First-principles data

DFT (LDA) run on tetragonal BaO2 (I4/mmm) finished: mean atomic volume = 15.7 Å³ per atom; vs lab value: volume 16.52 Å³/atom (diffraction)
DFT-PBEsol run on WMo2Si6 (C222), +1% biaxial strain in the (010) plane finished: mean atomic volume = 13.5 Å³ per atom
PET-OMAD-S (machine-learned potential) run on Li3SbO4 (I4/mmm), +1.6% biaxial strain in the (001) plane finished: mean atomic volume = 9.4 Å³ per atom; vs lab value: unstrained Li3SbO4 (P2/c): volume 9.49 Å³/atom (293 K, diffraction)
DFT (LDA) run on CoP (Pnma) finished: mean atomic volume = 10.9 Å³ per atom; vs lab value: volume 11.66 Å³/atom (diffraction)
DFT-PBE run on L10 PtPd, -0.75% biaxial strain in the (001) plane finished: mean atomic volume = 15.3 Å³ per atom
PBE+D3(BJ) run on ZrSnSe4 (P-3m1) finished: mean atomic volume = 25.0 Å³ per atom
MACE-MPA-0 (machine-learned potential) run on MgCdSn2O6 (R3), +2% biaxial strain in the (0001) plane finished: mean atomic volume = 12.8 Å³ per atom
DFT-PBE run on BaMnF4 (Cmc2_1), spins alternating (001) planes finished: mean atomic volume = 16.5 Å³ per atom; vs lab value: BaMnF4 (Cmc21): volume 15.93 Å³/atom (245 K, diffraction)